- Nb4W3Mo2 (space group P-3m1, No. 164), (10-10) surface plane, 11.7 Å slab: r²SCAN average nearest-neighbor distance ⟨d_NN⟩ 2.662 Å, z_max − z_min of the slab's atomic positions 10.23 Å, shortest nearest-neighbor distance 2.513 Å
- Ta2Sn3S7Se3 (space group Cm, No. 8): r²SCAN+D3(BJ) crystal density 5.484 g/cm3, average nearest-neighbor distance ⟨d_NN⟩ 2.516 Å, cell length a 13.58 Å, b lattice parameter 3.606 Å, unit cell dimension c 14.60 Å, interaxial angle β in the conventional cell 93.20 °
- TiMoSe4 (space group Cm, No. 8), neutral molybdenum-on-titanium antisite defect (Mo_Ti), calculated in a cell of 36 atoms: r²SCAN+D3(BJ) mean outward displacement of first-shell atoms from the defect site -0.011 Å, maximum atomic displacement in the host lattice 0.112 Å
- Zn2VO4 (space group Imma, No. 74), gold dopant on a zinc site (Au_Zn) (4-fold site), sublattice concentration 1/8: r²SCAN substitution energy 4.23 eV
- Ir5ZnAl4 (space group P4/mmm), Ge substituting for Al (8-fold site), 1 in 16: PBEsol substitution energy 2.18 eV
- YAl3O6, slab cut parallel to the (100) plane, approximately 10 Å thick, indexed in the ordered unit cell, with Lu on the outermost Al sites: PBEsol electron affinity (EA) 1.37 eV
- LaYAl2 (space group P4/mmm, No. 123), (110) surface plane, 20.6 Å slab: HSE06 (remark: doubtful: it includes the strain energy of another functional's geometry) surface energy γ 1.06 J m⁻²
- CrIr (space group P4/mmm), (110) surface, 5.6 Å film: PBEsol+DMFT max. long-lived d moment (PM state) 2.609 μ_B, maximum equal-time d-shell moment 3.174 μ_B
- BaMoO4 (space group P21/m, No. 11), (100) surface plane, 13.8 Å slab: HISS+SOC calculated E_gap 6.51 eV [measured: bulk BaMoO4 (scheelite, I41/a): optical gap 4.3 eV (powder, solid-state synthesis at 900 C, crystallite size 154 nm, UV-Vis absorption)]
- Hf4NiSn (space group P4/mcc, No. 124), (101) surface plane, 4.2 Å slab: PBEsol surface energy γ 1.76 J m⁻²
- Ba4LaO5 (space group I4, No. 79), (100) surface plane, 17.1 Å slab: r²SCAN electron work function 2.42 eV
- Y5Bi4S (space group I4/m, No. 87), (110) surface plane, 6.8 Å slab: PET-OMat-S (machine-learned potential) surface energy γ 0.70 J m⁻²
- NiCu2Si (space group I-4m2, No. 119), (100) surface plane, 9.0 Å slab: MS-B86bl (remark: doubtful: it includes the strain energy of another functional's geometry) surface energy γ 1.69 J m⁻²
- TiCo2P2 (space group P-3m1, No. 164), (11-20) surface plane, 3.6 Å slab: PBEsol+DMFT maximum equal-time d-shell moment 1.609 μ_B
- NaIO3 (space group Pnma, No. 62): LDA (remark: doubtful: it includes the strain energy of another functional's geometry) heat of formation -1.08 eV/atom [measured: formation enthalpy -481.8 kJ/mol (298.15 K, National Bureau of Standards evaluation of thermochemical measurements)]
- CaPd4Sn2 (space group I4/mcm), Cd substituting for Pd, 1 in 16: HISS average DOS within approximately ±0.4 eV of the Fermi level 0.312 states/eV per atom
- TaOCl2Br (space group C2/m, No. 12), selenium dopant on a chlorine site (Se_Cl) (2-fold site), sublattice concentration 1/12: optPBE-vdW calculated energy gap between occupied and unoccupied states 0.893 eV
- V6GeSb (space group Pm-3), Zn substituting for Ge, 1 in 4: PBEsol+DMFT max. long-lived d moment (PM state) 0.326 μ_B, maximum equal-time d-shell moment 1.924 μ_B
- Mg2LaNi9 (space group R-3m, No. 166), neutral nickel monovacancy (V_Ni) (site 1 of 3), calculated in a cell of 36 atoms: r²SCAN mean outward displacement of first-shell atoms from the defect site -0.029 Å, maximum atomic displacement in the host lattice 0.056 Å
- Ag3Cu2Al3 (space group R3m, No. 160), (11-20) surface plane, 4.2 Å slab: LDA electron work function 4.61 eV
- MgMo2Si2 (space group P4/mbm), (100) surface, 13.2 Å film: PBEsol average DOS within approximately ±0.2 eV of the Fermi level 0.634 states/eV per atom
- In3P2Sb (space group P3m1), neutral P-on-Sb antisite (site 1 of 2), 48-atom cell, from the pure elements: r²SCAN defect formation enthalpy ΔH_f -0.48 eV
- La2NiAl4Ge2 (space group I4/mmm, No. 139), (101) surface plane, 16.6 Å slab: vdW-DF3-opt1 (remark: doubtful: it includes the strain energy of another functional's geometry) surface energy γ 1.28 J m⁻²
- K2NiF4-type Sr2CrO4, (001) surface plane, 6.3 Å slab: r²SCAN net spin moment 0.29 μB per atom